* B2 PdCu (Pm-3m): GGA-PBEsol phonon-limited resistivity at 300 K 4 μΩ cm; vs experiment: resistivity 5.48 μΩ cm (polycrystal, 295 K, resistometry)
* NaCl-type HfC: r²SCAN phonon-limited resistivity at 300 K 13 μΩ cm; vs experiment: resistivity 37 μΩ cm (298 K)
* rocksalt TiC, [111] axis strained by -1.5%, remaining dimensions unchanged: r²SCAN phonon-limited resistivity at 300 K 11 μΩ cm; vs experiment: unstrained TiC (Fm-3m): resistivity 58.8 μΩ cm (298 K)
* calcium palladium silicide (CaPd2Si2) (I4/mmm): GGA-PBEsol phonon-limited resistivity at 300 K 19 μΩ cm
* rock-salt ScAs (Fm-3m), +2.4% biaxial strain in the (001) plane, other dimensions held: r²SCAN phonon-limited resistivity at 300 K 23 μΩ cm; vs experiment: unstrained ScAs (Fm-3m): resistivity 219 μΩ cm (powder, 300 K, four-lead)
* intermetallic ZrLi (Pm-3m), fixed ZrRu cell: GGA-PBEsol phonon-limited resistivity at 300 K 33 μΩ cm
* palladium telluride (PdTe2) (P-3m1), -2.4% (0001) biaxial strain: GGA-PBEsol phonon-limited resistivity at 300 K 17 μΩ cm; vs experiment: unstrained PdTe2 (CdI2 type, P-3m1): resistivity 60 μΩ cm (ceramic, 300 K, electrical resistivity)
* intermetallic LiMg (Cmme), 2/2 superlattice: GGA-PBEsol phonon-limited resistivity at 300 K 7 μΩ cm
* L12 TiZn3 (Pm-3m): GGA-PBEsol phonon-limited resistivity at 300 K 19 μΩ cm
* LaNi2B2C (I4/mmm): GGA-PBEsol phonon-limited resistivity at 300 K 15 μΩ cm
* 3R-CaSi2 (R-3m): GGA-PBEsol phonon-limited resistivity at 300 K 35 μΩ cm; vs experiment: resistivity 33.2 μΩ cm (3-layer polytype, polycrystal, 273 K)
* Cu: r²SCAN phonon-limited resistivity at 300 K 2 μΩ cm; vs experiment: resistivity 1.75 μΩ cm (fcc)